At the r²SCAN+U level, the magnesium tungsten oxide MgW5O16 (Pc) shows a formation energy from the elements of -2.15 eV atom⁻¹.
At the r²SCAN+rVV10 level, Cd3Zn2TeSe4 (Imm2) shows a hydrogenic donor binding energy of 13.7 meV, an effective donor Bohr radius aD of 51.3 angstrom and an effective static dielectric constant seen by a point charge of 10.2.
According to HSE06, zinc-blende Ge0.5Si0.5 has a net magnetic moment μ of 0.00 μB/atom.
According to r²SCAN+rVV10, AsSe2 (C2) has a formation energy from the elements of -0.10 eV atom⁻¹.
At the r²SCAN+rVV10 level, Be2InAsTe2 (Cc) shows a mass density of 5.31 g cm⁻³, an energy relative to competing phases of 13 meV/atom and a cohesive energy of the solid of 3.50 eV atom⁻¹.
According to r²SCAN+rVV10, NaSH (P4/nmm) has a volume of 18.5 Å³ per atom.
At the HSE06 level, the gadolinium hafnium tantalum oxide GdHf6TaO16 (P1) shows a theoretical Eg of 5.20 eV.
According to HSE06, the calcium gallium aluminum oxide Ca2GaAl3O8 (Pm) has a theoretical Eg of 6.21 eV.
At the r2SCAN level, the scandium zirconium nitride ScZr3N4 (Pm-3m) shows a volume of 11.9 Å³ per atom.
At the HSE06 level, Li2MgHfO4 (P2/c) shows a theoretical lowest direct bandgap of 6.83 eV.
According to r2SCAN, SrCuMgGaS4 (P31) has a mass density of 3.52 g cm⁻³, an energy relative to competing phases of 58 meV/atom and a cohesive energy of the solid of 4.09 eV atom⁻¹.
According to r²SCAN0, the platinum aluminum fluoride PtAl7F24 (P-1) has a volume of 10.8 Å³ per atom.
At the band alignment (HSE06, as a correction to r²SCAN+rVV10) level, the (110) surface of KInS2 (I4/mcm) (against: water) (remark: about 1.5 eV more on a face of like energy) shows a lower of the HER and OER driving forces at pH 7 for the most stable facet (HSE06) of -1.05 eV.
At the r2SCAN level, BiHf3N2 (P63/mmc) shows an incompressibility of 156 GPa.
At the r2SCAN level, the iron indium oxide FeIn31O48 (R-3) (remark: the magnetic order is undecided) shows a largest atom-resolved magnetic moment of 4.00 Bohr magnetons, a magnetisation μ0M of 0.06 T and an energy of the lowest non-ferromagnetic order relative to the ferromagnetic state of 0.0 meV per magnetic atom.
According to r²SCAN+rVV10, NH4KC2O4·H2O (P-1) has a volume of 9.7 Å³ per atom.
According to r2SCAN, the manganese iron rhodium antimonide Mn2FeRh4Sb (P4/mmm) has an incompressibility of 182 GPa.
According to r²SCAN+rVV10, Ag3AsS3 (R3c) has a volume of 20.9 Å³ per atom. In the lab, it shows a volume of 20.85 Å³/atom (63 K, diffraction).
According to r2SCAN, Ru4Ta5O18 (P42/mnm) (remark: the magnetic order is undecided) has a largest atom-resolved magnetic moment of 0.50 Bohr magnetons, a magnetisation μ0M of 0.12 T and a Fermi-level spin polarization magnitude of 100 %.
According to r2SCAN, charge-ordered AlV2O4 has a volume of 10.0 Å³ per atom. Experiment gives AlV2O4 (Fd-3m) a volume of 9.82 Å³/atom (diffraction).
According to HSE06, LiPb3SiSe4I3 (P63) has a formation energy from the elements of -0.74 eV atom⁻¹.
At the r2SCAN level, B2 MgAg (Pm-3m) shows an incompressibility of 71 GPa. Experiment gives MgAg (Pm-3m) a bulk modulus of 65.5 GPa (beta', single crystal, 300 K, from single-crystal elastic constants).
At the r2SCAN level, LaW4B4 (P42/n) shows a formation energy from the elements of -0.23 eV atom⁻¹.
At the r2SCAN level, Sn9Sb6OSe2 (Cm) shows an elastic shear modulus of 17 GPa and a modulus of elasticity in tension of 44 GPa.
At the r2SCAN level, Ni5Al6 (Immm) shows a √⟨v_F²⟩ of 5.42 10⁵ m/s.
According to r2SCAN, the lithium technetium oxide LiTcO4 (F-43m) has a mass density of 1.89 g cm⁻³, an energy relative to competing phases of 27 meV/atom and a cohesive energy of the solid of 4.97 eV atom⁻¹.
According to HSE06, Cd2V2O7 (C2/m) has a net magnetic moment μ of 0.00 μB/atom.
At the r2SCAN level, the cesium tantalum gallium telluride CsTa13GaTe4 (Pmmm) shows a net magnetic moment μ of 0.00 μB/atom.
According to PBEsol ΔSCF, scaled to measurement, Ba4Mg(CN2)4F2 (P21/c) has an estimated energy of the first Ce³⁺ 4f–5d absorption band of 3.87 eV.
According to r2SCAN, the (110) surface of TlBa4InTa2O12 (I41/a) has a surface formation energy of 1.16 J m⁻².
At the r2SCAN level, the hafnium niobium antimonide Hf2NbSb2 (I4/mmm) shows a mass density of 10.52 g cm⁻³, a cohesive energy of the solid of 5.34 eV atom⁻¹ and a density of states at the Fermi level of 0.422 per eV per atom.
At the r2SCAN level, Ni6Si2B (P-62m) shows a volume of 10.0 Å³ per atom. In the lab, it shows a volume of 10.38 Å³/atom (diffraction).